First-principles data

Crystal, Space group, Case, Functional, Result, experiment
MnFe(101) surface, P4/mmm, 7.9 Å thick film, MEAM (force field), surface energy σ 1.65 J/m^2, -
cubic SrZrO3, Pm-3m, -, WC, average volume per atom 14.1 Å3/atom, SrZrO3 (Pnma): volume = 13.79 Å³/atom (diffraction)